Computed values

Task: estimate the PBEsol result for ScBi<sub>2</sub>Se<sub>2</sub>S<sub>2</sub>Cl (space group Cm).
Answer: formation enthalpy -0.9 eV/atom

Task: estimate the PBEsol result for BaMg2P2O8 (space group P-3).
Answer: formation enthalpy -2.8 eV/atom

Task: estimate the r2SCAN result for intermetallic Zr<sub>4</sub>PtCu (space group P4/mmm).
Answer: formation enthalpy -0.5 eV/atom

Q: What does BEEF-vdW give for a (100)-oriented surface of intermetallic MgPtIn (space group I4mm) (t<sub>film</sub> = 15.6 Å)?
A: The vacuum work function is 4.1 eV.

Q: What does HSE12s give for the (110) surface of CaSc2In3 (space group P4/mmm) (10.1 Å film) (remark: doubtful: it includes the strain energy of another functional's geometry)?
A: The E<sub>surf</sub> is 0.8 J m⁻².

Task: estimate the HSE06 result for Ba<sub>2</sub>Cu<sub>2</sub>S<sub>3</sub>O (space group Fmmm).
Answer: electronic density of states near the Fermi level (within about 0.4 eV) 0.254 states/eV per atom, G<sub>H</sub> 19.49 GPa, Young's modulus (Voigt–Reuss–Hill average) 52.75 GPa, Γ-point frequency of the computational cell's topmost phonon branch 398.0 cm^-1, Poisson's ratio (Voigt–Reuss–Hill average) 0.354 and longitudinal acoustic velocity (polycrystalline average) 4.233 km s⁻¹

Q: What does r2SCAN+rVV10 give for neutral interstitial H in BaCoTaO<sub>5</sub> (barium cobalt tantalum oxide) (space group C2/c) (simulation box of 32 atoms)?
A: The total magnetization of the cell is 15 Bohr magnetons and the maximum site-projected spin moment is 2.854 Bohr magnetons.

Task: estimate the PBE0@PBE result for a two-dimensional crystal of 6H-lead(II) iodide (3-layer stack).
Answer: calculated energy band gap 3.7 eV
In the lab, PbI2 (R-3m) shows a band gap of 2.8 eV (film, 2 layers, scanning tunnelling spectroscopy).

Task: estimate the PBEsol result for intermetallic Ni<sub>3</sub>Ag<sub>5</sub>Au<sub>4</sub>In<sub>4</sub> (space group P-43m).
Answer: cell volume per atom 16 Å³/atom

Q: What does r2SCAN give for the (100) surface of Mg2Au2Ag3 (space group C2/m) (8.8 Å film)?
A: The electronic density of states near the Fermi level (within about 0.2 eV) is 0.298 states/eV per atom.

Task: estimate the r2SCAN result for a neutral Au vacancy in CaAuCu4 (space group F-43m) (24-atom cell).
Answer: average outward displacement of the defect's nearest neighbors 0.012 angstrom and largest displacement of a host atom 0.111 angstrom

Task: estimate the BEEF-vdW result for a (11-20)-oriented surface of scandium monosulfide (space group P6<sub>3</sub>/mmc) (t<sub>film</sub> = 5.4 Å).
Answer: electronic density of states near the Fermi level (within about 0.4 eV) 0.673 states/eV per atom

Task: estimate the r2SCAN result for Cl substituting for O in RuO3 (space group P6322) (1 in 18).
Answer: substitution energy 0.9 eV

Task: estimate the r2SCAN result for a Ga atom occupying a Si lattice site (site 2 of 3) in Ru<sub>7</sub>Ge<sub>2</sub>Si<sub>5</sub> (space group P4/mmm) (with 10% gallium).
Answer: electronic density of states near the Fermi level (within about 0.4 eV) 0.163 states/eV per atom

Task: estimate the r2SCAN+rVV10 result for a (100)-oriented surface of intermetallic CoCu<sub>2</sub>Al<sub>4</sub> (space group C2/m) (t<sub>film</sub> = 12.5 Å).
Answer: electronic density of states near the Fermi level (within about 0.2 eV) 0.482 states/eV per atom

Q: What does HSE06 give for MgSc2Au2 (space group P4/mbm)?
A: The electronic density of states near the Fermi level (within about 0.2 eV) is 0.536 states/eV per atom.

Q: What does HSE06 give for a (100)-oriented surface of ordered Ga<sub>0.2</sub>Al<sub>0.8</sub>P<sub>0.4</sub>As<sub>0.6</sub> (space group Imm2) (t<sub>film</sub> = 5.9 Å)?
A: The VBM depth below vacuum is 5.9 eV.

Task: estimate the optB88-vdW result for a neutral vacancy on the Ru sublattice (8-fold site) in intermetallic Ru<sub>3</sub>CoAl<sub>4</sub> (space group P4/mmm) (simulation box of 32 atoms).
Answer: electronic density of states near the Fermi level (within about 0.4 eV) 0.660 states/eV per atom

Task: estimate the HSE03 result for the (100) surface of Zr2In (space group C2/m) (11.5 Å film).
Answer: vacuum work function 4.4 eV

Task: estimate the HISS result for intermetallic CoRh<sub>2</sub>Pd<sub>12</sub> (space group C2/m) (remark: doubtful: it includes the strain energy of another functional's geometry).
Answer: E<sub>mix</sub> (ref. RhPd<sub>4</sub> and CoPd<sub>4</sub>, both R-3m) -113.1 meV per atom

Q: What does HISS give for a (010)-oriented surface of intermetallic MnFe<sub>3</sub>Co (space group Cmmm) (t<sub>film</sub> = 9.9 Å)?
A: The magnetic moment is 2.8 μB per atom.

Task: estimate the PBEsol result for intermetallic Y<sub>4</sub>Au<sub>3</sub>Zn (space group P4/mmm).
Answer: electronic density of states near the Fermi level (within about 0.2 eV) 0.643 states/eV per atom, G<sub>H</sub> 35.74 GPa, Young's modulus (Voigt–Reuss–Hill average) 94.30 GPa, single-crystal elastic constant C11 126.5 GPa, single-crystal elastic constant C12 67.47 GPa and single-crystal elastic constant C13 66.67 GPa

Task: estimate the r2SCAN result for a neutral vacancy on the Cl sublattice in MnBiS<sub>2</sub>Cl (space group Pnma) (simulation box of 40 atoms) (remark: not the ground state; doubtful: the moment doesn't fit the electron count, so bands are partly filled on this k-mesh).
Answer: total magnetization of the cell 39.5 Bohr magnetons and maximum site-projected spin moment 4.528 Bohr magnetons

Task: estimate the PBEsol result for Al<sub>13</sub>Ge<sub>2</sub>P<sub>10</sub>Sb<sub>5</sub> (space group P1) (middle dopant–dopant configuration).
Answer: calculated largest spacing between adjacent energy levels near the Fermi level 0.320 eV and calculated E<sub>LUMO</sub> − E<sub>HOMO</sub> 0.054 eV

Task: estimate the HSE06 result for TlZnCl<sub>3</sub> (thallium zinc chloride) (space group C2/m).
Answer: a-axis length 12.54 angstrom, b 9.554 angstrom, c-axis length 5.054 angstrom, density 4.127 g/cm³, average nearest-neighbor distance ⟨d<sub>NN</sub>⟩ 2.457 angstrom and angle β between the conventional lattice vectors a and c 91.04 °

Q: What does PBEsol give for a (10-10)-oriented surface of intermetallic Fe<sub>2</sub>Mo (space group P6<sub>3</sub>/mmc) (t<sub>film</sub> = 8.0 Å)?
A: The calculated energy band gap is 0.0 eV.

Q: What does PBEsol give for an Al atom occupying a Ge lattice site (site 2 of 4) in Zr<sub>2</sub>CuGe<sub>4</sub> (zirconium copper germanide) (space group Cmcm) (with 12.5% aluminum)?
A: The electronic density of states near the Fermi level (within about 0.4 eV) is 0.340 states/eV per atom.

Task: estimate the PET-OMat-S (machine-learned potential) result for neutral antisite As on the P sublattice (next to 4 In) in ordered In<sub>0.625</sub>Al<sub>0.375</sub>P<sub>0.375</sub>As<sub>0.625</sub> (space group Pm) (32-atom cell, chemical potentials of the pure elements).
Answer: energy of formation 0.1 eV

Q: What does PBEsol give for marcasite iron(II) disulfide (space group Pnnm)?
A: The G<sub>H</sub> is 140.0 GPa, the Young's modulus (Voigt–Reuss–Hill average) is 331.0 GPa, the Poisson's ratio (Voigt–Reuss–Hill average) is 0.182, the longitudinal acoustic velocity (polycrystalline average) is 8.392 km s⁻¹, the polycrystalline transverse sound velocity is 5.232 km s⁻¹ and the Θ<sub>D</sub> (elastic) is 730.3 K.
Experimentally, FeS2 (pyrite, Pa-3) has a shear modulus of 125.7 GPa (298 K, Voigt-Reuss-Hill average), a Young's modulus of 286.8 GPa (298 K, average value), a Poisson's ratio of 0.137, a longitudinal speed of sound of 7910 m/s, a transverse speed of sound of 5.166 km/s and a Debye temperature of 615 K (from elastic constants, S2 counted as one unit).

Task: estimate the r2SCAN result for a Sn atom occupying a Mg lattice site in Mg<sub>6</sub>Si<sub>2</sub>N (space group Fm-3m) (substituted fraction x = 1/48) (remark: doubtful).
Answer: substitution energy 1.1 eV

Task: estimate the PBEsol result for a (10-10)-oriented surface of intermetallic MgIr<sub>2</sub>Sn<sub>2</sub> (space group P-3m1) (t<sub>film</sub> = 11.6 Å).
Answer: electronic density of states near the Fermi level (within about 0.2 eV) 0.483 states/eV per atom

Task: estimate the HSE06 result for a neutral Se-on-S antisite (site 1 of 3) in Cd6S5Se (space group R3) (24-atom cell).
Answer: calculated largest spacing between adjacent energy levels near the Fermi level 2.012 eV and calculated E<sub>LUMO</sub> − E<sub>HOMO</sub> 2.012 eV